Calculations on CdCl2-type CoCl2 [R-3m] (-0.8% uniaxial strain along [11-20]) with rVV10 yield a volume of 20.7 Å³ per atom. Measurements on unstrained CoCl2 (R-3m) find a volume of 21.09 Å³/atom (diffraction).
With DFT-PBE, we obtain for Lu2ScIn9 [P-3m1] a volume of 24.2 Å³ per atom.
Calculations on In2GaP3 [P3m1] (+2% biaxial strain in the (0001) plane) with MACE-MPA-0 (machine-learned potential) yield a volume of 25.5 Å³ per atom.
Calculations on SbNbO4 [Cmmm] (at 4 gigapascals) with DFT-PBEsol yield a volume of 13.0 Å³ per atom. In the lab, SbNbO4 (Pna21) at ambient pressure shows a volume of 13.47 Å³/atom (diffraction).